## Hg3AsS4Cl [P6_3mc], with r2SCAN cell and atomic positions
QSGW with the vertex results
theoretical direct band gap: 3.27 eV

## olivine cadmium orthogermanate
r2SCAN+D3 results
theoretical direct band gap: 1.78 eV

## ceria (cerium dioxide), with r2SCAN cell and atomic positions
HSE06 with spin-orbit coupling results
theoretical direct band gap: 3.61 eV
experiment: smallest direct gap = 3.37 eV (fluorite, powder, diffuse reflectance)

## wurtzite beryllia [P6_3mc]
B3LYP results
theoretical direct band gap: 10.06 eV
experiment: band gap = 10.6 eV (wurtzite)

## vacancy-ordered double perovskite Rb2TeBr6 [Fm-3m]
AM05 results
theoretical direct band gap: 2.30 eV

## tetragonal scheelite BVO [I4_1/a]
HSE06+D3 results
theoretical direct band gap: 3.41 eV

## orthorhombic zinc monoantimonide [Pbca], with r2SCAN cell and atomic positions
HISS results
theoretical direct band gap: 1.19 eV

## CsDyZnTe3 [Cmcm]
r2SCANh results
remark: 4f levels left out
theoretical direct band gap: 2.27 eV
experiment: band gap = 2.12 eV (orthorhombic, approximate)

## HgSb4S8 [C2/c]
B3LYP results
remark: it relaxed far from the starting structure
theoretical direct band gap: 3.26 eV

## tellurium tetraiodide [I4_1/amd]
HSE06, corrected for spin-orbit coupling results
theoretical direct band gap: 2.30 eV

## ZnMn2O4 [I41/amd]
PBE0 results
theoretical direct band gap: 3.95 eV
experiment: band gap = 1.7 eV (spinel, p-type)

## tetragonal CsAuBr3 perovskite
HSEsol results
theoretical direct band gap: 1.24 eV
experiment: band gap = 1.6 eV

## LaVI5O16 [P2_1/c], with r2SCAN cell and atomic positions
PBEsol-1/2 results
theoretical direct band gap: 0.91 eV

## C-type scandia
DFT (r2SCAN) results
theoretical direct band gap: 4.44 eV
experiment: band gap = 5.7 eV

## BiSeI [Pnma]
DFT-PBE results
remark: it relaxed far from the starting structure
theoretical direct band gap: 1.62 eV
experiment: BiSeI (Pnma): smallest direct gap = 1.39 eV (film, room-temperature photoluminescence peak)

## Dy-211 (BaDy2CuO5)
r2SCANh results
remark: 4f levels left out
theoretical direct band gap: 3.00 eV